Computed values

Experiment gives AlP (F-43m) a cohesive energy of 4.26 eV per atom. With r²SCAN, we obtain for zinc-blende AlP a cohesive energy per atom of 4.23 eV atom⁻¹.

Experimentally, GdAs (Fm-3m) has a volume of 25.08 Å³/atom (diffraction). Calculations on cubic GdAs (Fm-3m) with r2SCAN+D3 yield an average volume per atom of 25.1 Å³/atom.